First-principles data

According to DFT (r2SCAN), YAlBN3 (P3m1, trigonal) has a volume of 11.3 Å³/atom.
At the hybrid DFT (HSE06) level, Sn3SiO8 (C2/m, monoclinic) (lattice parameters set to Ge3SiO8 values) shows a computed band gap of 5.30 eV.
According to BLYP, Ti4Ta4CN7 (Amm2, orthorhombic) has a density of states within about 0.4 eV of the Fermi level of 0.418 states/eV per atom.
At the DFT (PBE) level, Ca2HfSnO6 (Amm2, orthorhombic) (remark: doubtful) shows a hole mass (harmonic mean over directions) of 1.652 m_e.
According to PET-OMAD-S+D3(BJ) (machine-learned potential), HfSn3S8 (P2/m, monoclinic) ((001) in-plane biaxial strain of +0.5%) has an energy relative to the unstrained cell of 0.469 meV/atom and a mean in-plane stress, positive in tension of 0.719 GPa.
According to DFT (PBEsol), HfWSbP (Imm2, orthorhombic) (+2.4% biaxial (001) strain at constant perpendicular cell length) (remark: doubtful) has a density of states within about 0.2 eV of the Fermi level of 0.170 states/eV per atom and a mean Fermi velocity of 3.674 10⁵ m/s.
According to PET-OMat-S (machine-learned potential), Sn4PbS3Te2 (R3m, rhombohedral) (remark: without LO-TO splitting) has a highest zone-center phonon of 208 cm-1.
At the SevenNet-l3i5 (machine-learned potential) level, VMoC (P3m1, trigonal) shows an elastic constant C44 of 72.74 GPa, a Poisson's ratio (Hill average) of 0.341, a longitudinal speed of sound in a polycrystal of 6.363 km/s, a transverse speed of sound in a polycrystal of 3.129 km/s and an elastic Debye temperature of 458.1 K.
At the DFT (PBEsol) level, SnGeSi2O8 (Immm, orthorhombic) shows a formation energy of -2.16 eV/atom.
At the hybrid DFT (HSE06) level, Ba2PbP2 (P-4m2, tetragonal) shows a computed smallest direct gap of 0.496 eV.
According to DFT (r2SCAN), ScAlN2 (P3m1, trigonal) (+0.75% axial strain in the [0001] direction) has a computed smallest direct gap of 3.555 eV.
According to DFT (PBEsol), ZB GaAs has a shear modulus (Hill average) of 43.19 GPa, a Young's modulus (Hill average) of 107.2 GPa, an elastic constant C11 of 109.3 GPa, an elastic constant C12 of 49.10 GPa and an elastic constant C44 of 55.00 GPa. In the lab, it shows a shear modulus of 46.6 GPa, a Young's modulus of 116 GPa, a C11 of 118.1 GPa, a C12 of 53.84 GPa (single crystal, 298 K) and a C44 of 59.2 GPa (cubic, single crystal).